Computed values

FrRb3Te2 (space group P-4m2); DD-RSH-CAM; computed largest E_g near the Fermi energy: 3.445 eV; computed ε(lowest unoccupied) − ε(highest occupied): 3.445 eV
Cd7ZnS7Te (space group R3m); HSE06 hybrid DFT; computed largest E_g near the Fermi energy: 0.431 eV; computed ε(lowest unoccupied) − ε(highest occupied): 0.431 eV
Zr3Ni4Bi2Sb2 (space group Fmm2), point defect Bi_Zr× (site 1 of 2), 33-atom simulation cell; HSE06 hybrid DFT; computed largest E_g near the Fermi energy: 0.482 eV; computed ε(lowest unoccupied) − ε(highest occupied): 0.000 eV
CdZnSnSe4 (space group I-4), point defect Va_Sn×, 35-atom simulation cell; DD-RSH-CAM (remark: doubtful); computed largest E_g near the Fermi energy: 1.102 eV
caesium tetrafluoroaluminate (space group P-62m), point defect Zn_Al, 1-in-6 replacement; HSE06 hybrid DFT; computed largest E_g near the Fermi energy: 7.433 eV; computed ε(lowest unoccupied) − ε(highest occupied): 1.594 eV; net magnetic moment of the simulation cell (spin only): 1 μB; highest spin magnetic moment among all atomic sites: 0.292 μB
wolframite-type nickel(II) molybdate (space group P2/c), point defect Ta_Ni, 1-in-4 replacement; TM (remark: not the ground state; doubtful); computed largest E_g near the Fermi energy: 0.523 eV; computed ε(lowest unoccupied) − ε(highest occupied): 0.000 eV; vs experiment: undoped NiMoO4 (P2/c): band gap 1.7 eV (polycrystal, 295 K, optical reflectance edge)
zirconium(IV) iodide (space group C2/c), point defect Va_Zr×, 40-atom simulation cell; HISS; computed largest E_g near the Fermi energy: 1.929 eV; computed ε(lowest unoccupied) − ε(highest occupied): 1.929 eV
InGa7P5As3 (space group Pm), point defect N_P (site 1 of 5), 1-in-10 replacement; DD-r2SCANH; computed largest E_g near the Fermi energy: 0.432 eV; computed ε(lowest unoccupied) − ε(highest occupied): 0.432 eV
Cd2Zn2Se3Te (space group C2), point defect Ga_Zn, x_Ga = 25%; rMS-RPBEl; computed largest E_g near the Fermi energy: 0.652 eV; computed ε(lowest unoccupied) − ε(highest occupied): 0.000 eV
B-Ta2O5 (space group C2/c), Na substituting for Ta, 1 in 8; DSH; computed largest E_g near the Fermi energy: 3.776 eV; computed ε(lowest unoccupied) − ε(highest occupied): 3.776 eV; net magnetic moment of the simulation cell (spin only): 4 μB; highest spin magnetic moment among all atomic sites: 1.393 μB; vs experiment: Ta2O5 (phase not stated): band gap 4.0 eV (n-type)
Mg2GaSbN4 (space group Pmn21), Hg substituting for Ga, 1 in 4; HSE06 hybrid DFT; computed largest E_g near the Fermi energy: 1.253 eV; computed ε(lowest unoccupied) − ε(highest occupied): 0.923 eV; net magnetic moment of the simulation cell (spin only): 1 μB; highest spin magnetic moment among all atomic sites: 0.433 μB
zirconium oxide (space group C2/m), point defect Va_Zr× (site 2 of 2), 36-atom simulation cell; HSE06 hybrid DFT (remark: doubtful: two programs disagree under PBEsol); computed largest E_g near the Fermi energy: 2.717 eV; net magnetic moment of the simulation cell (spin only): 4 μB; highest spin magnetic moment among all atomic sites: 0.862 μB; vs experiment: undoped ZrO2 (phase not stated): band gap 5.8 eV
RbB2NbO6 (space group Pmn2_1), point defect Ta_Nb, 1-in-4 replacement; DFT (PBEsol); computed largest E_g near the Fermi energy: 3.268 eV; computed ε(lowest unoccupied) − ε(highest occupied): 3.268 eV
chalcopyrite copper aluminum sulfide (space group I-42d), point defect Ge_Al, 1-in-8 replacement; HSE06 hybrid DFT (remark: doubtful); computed largest E_g near the Fermi energy: 1.200 eV; vs experiment: undoped CuAlS2 (chalcopyrite, I-42d): band gap 3.49 eV
CuB2SnO6 (space group P-1), neutral Cu-on-B antisite, 30-atom cell; HSE06 hybrid DFT (remark: doubtful); computed largest E_g near the Fermi energy: 2.089 eV
Cd4HgSSe4 (space group Imm2); TM; computed largest E_g near the Fermi energy: 0.488 eV; computed ε(lowest unoccupied) − ε(highest occupied): 0.488 eV